DFT results

When rhombohedral CdZn₃O₄ in R3̄m (-2% biaxial strain in the (0001) plane) is calculated with LDA (VWN), the theoretical E_g^dir is 0.342 eV. As measured, CdZn3O4 (alloy, P63mc) has a band gap of 2.46 eV (film, near-band-edge luminescence). We ran hybrid DFT (HSE06) on LuNbO4 in I41/amd and found that its theoretical E_g^dir is 5.645 eV. We ran hybrid DFT (HSE06) on orthorhombic Cd₃Be₂S₅ in Imm2 (on the lattice of Cd3Be2Se5) and found that its theoretical E_g^dir is 2.447 eV. When AgSbSe in Pnma is calculated with B3LYP (remark: doubtful: the run may have ended in a false, metastable or unconverged electronic or spin state), the theoretical E_g^dir is 0.261 eV. We ran hybrid DFT (HSE06) on cubic Cs₂PdH₆ in Fm3̄m (on the lattice of Rb2PdH6) and found that its theoretical E_g^dir is 4.229 eV, its Voigt–Reuss–Hill shear modulus is 5.25 GPa, its Young's modulus (Voigt–Reuss–Hill average) is 14.66 GPa, its single-crystal elastic constant C11 is 30.33 GPa, its single-crystal elastic constant C12 is 20.64 GPa and its single-crystal elastic constant C44 is 5.53 GPa. When triclinic C₅₂H₆₂Si₂ in P1̄ (at 1.5 GPa) is calculated with HSE06+D3(BJ), the theoretical E_g^dir is 0.824 eV. We ran DFT (r2SCAN) on CsZnAs3O6 in R3 and found that its theoretical E_g^dir is 3.507 eV. When orthorhombic ScInS₃ in Cmc2₁ is calculated with HSE06+D3(BJ), the theoretical E_g^dir is 2.810 eV and the median photon energy hν for optical transitions is 6.235 eV. We ran hybrid DFT (HSE06) on wolframite InTaO₄ in P2/c (+0.5% biaxial strain in the (001) plane) and found that its theoretical E_g^dir is 5.476 eV, its strain energy E_s is 0.458 meV per atom and its half-trace of the in-plane stress tensor (compression negative) is 1.485 GPa. When In2Al5As4P3 in R3m (at 0.5 GPa) is calculated with MS1, the theoretical E_g^dir is 1.528 eV. We ran DFT (r2SCAN) on monoclinic Rb₃KCu₂Sb₂ in Pm (-3.6% uniaxial strain along [100]) and found that its theoretical E_g^dir is 1.312 eV. When rhombohedral PoSe₂ in R3̄m is calculated with M06-2X, the theoretical E_g^dir is 3.020 eV. We ran SCAN+rVV10 on SrZrO3 in Pnma and found that its theoretical E_g^dir is 4.295 eV. We ran sX-LDA on monoclinic Li₂Ge₂Se₃ in C2/m and found that its theoretical E_g^dir is 1.296 eV. We ran HSE06+D3(BJ) on monoclinic C₃₁H₁₉N₃ in Cc (at 4.5 GPa) and found that its theoretical E_g^dir is 2.811 eV and its hole eff. mass (directional harmonic avg.) is 2.132 m0. We ran hybrid DFT (HSE06) on Cs3SO4H in P-43m (+2% uniaxial strain along [111]) and found that its theoretical E_g^dir is 4.062 eV, its hole eff. mass (directional harmonic avg.) is 0.575 m0, its strain energy E_s is 0.598 meV per atom and its uniaxial stress (tension positive) is 0.494 GPa.